Crystal  Space group  Case  Functional  Theoretical electronic band gap [eV]  lab value
Al2As4BGa  Cm  +2.4% uniaxial deformation along [100]  GGA-PBEsol  0.20  -
CdO4Sc2  Fd-3m  in the unit cell of CdIn2O4  GGA-PBEsol  2.30  -
MgZnO2  R-3m  -  r²SCAN  3.59  MgZnO2 (alloy, P63mc): band gap 4.5 eV (film)
AlGa3O8Zn2  R-3m  (0001) in-plane biaxial strain of +1.5%  HSE06@PBE  4.45  -
WMoS4  P-6m2  +1% biaxial strain in the (0001) plane  PBE0@PBE  1.94  unstrained WMoS4 (alloy, P63/mmc): band gap 1.4 eV (photoluminescence at ambient conditions)
TiSiO4 (titanium orthosilicate)  F-43m  -  PW91  4.14  -
stannite CZTSe  -  (001) in-plane biaxial strain of +4.5%  HSE  0.18  unstrained Cu2ZnSnSe4 (kesterite): band gap 1.0 eV (direct)
LiGaO2 (lithium gallium oxide)  Cmmm  -  HSE06@PBE  4.39  LiGaO2 (Pna21): optical gap 5.6 eV (at an unstated temperature, on a sample made by ion exchange)
Hg4MgS5  I-4  +1.5% uniaxial deformation along [110]  RPBE+D3  0.34  -
GeSi3  P-6m2  (11-20) in-plane biaxial strain of +1.5%  HSE  0.83  -
Al2InN6Sc3  P1  Cm atomic arrangement  r²SCAN  1.63  -
Cu2InGaS4  I-4  -  PBE0  2.36  -
Bi2OSe2  P4/nmm  -  HSE06@PBE  0.99  -
GeMg4Sn  P4/mmm  -  PBE0  0.99  -
chalcopyrite magnesium silicon nitride  -  at 2.5 GPa  HSE06@PBE  4.78  MgSiN2 (Pna21) at ambient pressure: band gap 5.6 eV (X-ray emission and absorption)
Al6AsP5  P3m1  at 3 GPa  HSE06@PBE  1.91  -
rutile stannic oxide  -  +2% uniaxial deformation along [100]  HSE06@PBE  2.68  unstrained SnO2 (rutile, P42/mnm): band gap 3.5 eV
Cd2N4WZn  Pc  (001) in-plane biaxial strain of +1.5%  PBE0@PBE  3.14  -
Hf3Ru3BiAsP  P-6  -  DFT-LDA  0.00  -
1T-SSeSn  -  (0001) biaxial strain, ε∥ = +1%, ε⊥ = 0  PBE0  2.09  SSeSn (alloy, P-3m1): band gap 1.59 eV (nanostructure, diffuse reflectance)
InTe  R3m  -  rSCAN  0.52  InTe (I4/mcm): band gap 0.22 eV (polycrystal, optical absorption)
LuO8ScTa2  P2  (001) in-plane biaxial strain of +1.6%  HSE  5.66  -
C3NbSi2  I-4m2  -3% uniaxial deformation along [001]  WC  0.00  -
MgSnN2  P3m1  on the lattice of MgGeN2  GGA-PBE  0.20  unstrained MgSnN2 (alloy, Fm-3m): band gap 2.3 eV